r2SCAN+rVV10, averaged at 300 K run on trigonal Sn₂Bi₂Te₅ (P3̄m1, trigonal) finished: mean hole mass = 0.31 mₑ
r2SCAN+rVV10, averaged at 300 K run on orthorhombic SnCsI₂Cl (Pnma, orthorhombic) finished: mean hole mass = 0.09 mₑ
r2SCAN, averaged at 300 K run on InSnTeI (Pmn21) finished: mean hole mass = 0.43 mₑ
PBE, averaged at 300 K run on orthorhombic HgSi₂O₄ (Imma, orthorhombic) finished: mean hole mass = 1.80 mₑ
r2SCAN+rVV10, averaged at 300 K run on Ge2SiH (R-3m) finished: mean hole mass = 0.49 mₑ
r2SCAN, averaged at 300 K run on SbOI (P4/nmm) finished: mean hole mass = 0.80 mₑ
a calculation of effective masses (r2SCAN on HSE06+D3's structure, without spin-orbit coupling) run on hexagonal WS₂ (P6₃/mmc, hexagonal) finished: mean hole mass = 0.58 mₑ, density-of-states mass of the electrons = 1.56 mₑ, electron mass in the lightest direction = 0.44 mₑ, electron mass in the heaviest direction = 0.51 mₑ, electrons' distance to the next band at their edge = 1.07 eV, density-of-states mass of the holes = 0.59 mₑ [experiment: WS2 (single layer, P63/mmc): hole mass = 0.4 m_e (monolayer, film, 110 K, ARPES)]
r2SCAN+rVV10, averaged at 300 K run on monoclinic Sc₂YSe₃Cl₃ (P2/c, monoclinic) finished: mean hole mass = 0.65 mₑ
r2SCAN+rVV10, averaged at 300 K run on K2HfCl6 (Fm-3m) finished: mean hole mass = 1.83 mₑ
r2SCAN, averaged at 300 K run on orthorhombic Bi₂GeO₅ (Cmc2₁, orthorhombic) finished: mean hole mass = 2.03 mₑ
a calculation of effective masses (r2SCAN on HSE06+D3's structure, without spin-orbit coupling) run on orthorhombic SrLiSb (Pnma, orthorhombic) finished: mean hole mass = 0.33 mₑ, density-of-states mass of the electrons = 0.63 mₑ, electron mass in the lightest direction = 0.21 mₑ, electron mass in the heaviest direction = 1.35 mₑ, electrons' distance to the next band at their edge = 0.57 eV, density-of-states mass of the holes = 0.40 mₑ
r2SCAN, averaged at 300 K run on hexagonal Li₃As (P6₃/mmc, hexagonal) finished: mean hole mass = 0.94 mₑ